Compound	Space group	Case	measured	Method	Volume [Å³/atom]
BaSr2Sn3O9	P4/mmm	-	-	PBEsol	14
rock-salt zirconium nitride	Fm-3m	under 7.5 GPa pressure	ZrN (Fm-3m) at ambient pressure: volume = 11.99 Å³/atom (diffraction)	r2SCAN	12